Calculated properties

K4Mg4SbAs3 (I4mm) was studied in PBEsol, where its computed energy band gap equals 1.17 eV.
Within PBE, MgFeB4 (P6/mmm) is found to have a computed energy band gap of 0.00 eV.
Within r2SCAN, GeSSeSn (R3m) is found to have a computed energy band gap of 0.38 eV.
Experimentally, bulk Mg3P2 (Ia-3) has a band gap of 1.6 eV (approximate value). Within HSE06@PBE, the (11-20) surface of Mg3P2 (P-3m1) (8.3 Å film) is found to have a computed energy band gap of 1.62 eV.
A 2D sheet of SSb2Te2 (R3m) (thickness of 2 layers) was studied in PBE0@PBE, where its computed energy band gap equals 1.12 eV.
Measurements on GaAs0.6Sb0.4 (alloy, F-43m) find a band gap of 0.95 eV (298 K, E0 transition; flash-evaporated films and bulk samples, optical measurement). Within PBE, the (100) surface plane of ordered GaAs0.6Sb0.4 (C2) (18.8 Å thick film) is found to have a computed energy band gap of 0.67 eV.
AsNiP (Pca2_1) was studied in r2SCAN, where its computed energy band gap equals 0.00 eV.
Within HSE06, ordered Cd0.75Hg0.25Se (P-43m) is found to have a computed energy band gap of 1.00 eV.
Ta3Ti (Fm-3m) was studied in optB88-vdW, where its computed energy band gap equals 0.00 eV.
When In0.5Ga0.5N (alloy, wurtzite, P63mc) is measured, the band gap is 1.75 eV (film, 295 K, optical absorption). ordered In0.5Ga0.5N (P3m1) was studied in r2SCANh, where its computed energy band gap equals 1.31 eV.
Within PBE0@PBE, Ba3CaCl4F4 (I4mm) is found to have a computed energy band gap of 7.60 eV.
Experiment gives bulk Ga2O3 (α, corundum, R-3c) a band gap of 5.1 eV. The (0001) surface plane of corundum-type Ga2O3 (6.8 Å thick film) was studied in PBE+D3(BJ), where its computed energy band gap equals 2.85 eV.
When bulk GeO2 (hexagonal, quartz type, P3121) is measured, the band gap is 6.6 eV. The (0001) surface plane of alpha-quartz GeO2 (P3_121) (11.2 Å thick film) was studied in HSE06@PBE, where its computed energy band gap equals 5.03 eV.
As measured, Si0.5Ge0.5 (alloy, amorphous) has an optical gap of 1.43 eV (film, hydrogenated a-Si,Ge:H, about 50 at.% Ge, magnetron sputtered, Tauc plot). Within HSE06, the (110) surface plane of zinc-blende Si0.5Ge0.5 (slab thickness 9.9 Å, H-passivated) is found to have a computed energy band gap of 1.76 eV.
Measurements on bulk AlN (2H, P63mc) find a band gap of 6.2 eV (300 K). Within SCAN, the (11-20) surface plane of wurtzite AlN (4.7 Å thick film) is found to have a computed energy band gap of 2.44 eV.
CaGe2Ni2 (I4/mmm) was studied in PBEsol, where its computed energy band gap equals 0.00 eV.
A 2D sheet of BiSbSnTe4 (R3m) (thickness of 2 layers) was studied in LDA, where its computed energy band gap equals 0.40 eV.
Experiment gives GaN (F-43m) a band gap of 3.3 eV (zincblende, 0 K). zinc-blende GaN was studied in optB88-vdW, where its computed energy band gap equals 1.56 eV.
When bulk SnO2 (P42/mnm) is measured, the band gap is 3.6 eV (bulk). Within HSE06, the (0001) surface of SnO2 (P3221) (10.4 Å film) is found to have a computed energy band gap of 3.39 eV.
BC2ScZr (Cmcm) was studied in LDA, where its computed energy band gap equals 0.00 eV.
A sheet of Al8Te2Se3S3 (Cm) (1 layer) was studied in HSE06@PBE, where its computed energy band gap equals 2.12 eV.
Experiment gives Bi2Te2S (R-3m) a band gap of 0.22 eV (polycrystal, from the Seebeck coefficient against temperature). Within LDA, Bi2Te2S (R-3m) is found to have a computed energy band gap of 0.00 eV.
The (001) surface plane of RuSiTi (Pnma) (3.6 Å thick film) was studied in r2SCAN, where its computed energy band gap equals 0.00 eV.
In experiments on bulk SiC (2H, P63mc), the band gap is 3.2 eV. The (11-20) surface of 2H-SiC (P63mc) (10.8 Å film, hydrogen-capped) was studied in GLLB-SC, where its computed energy band gap equals 4.53 eV.